First-principles data

Calculations on hexagonal Sc3In with r²SCAN yield a μ_spin(Sc) of 0.46 Bohr magnetons. As measured, it has an ordered moment of 0.051 μB (for Sc, magnetisation).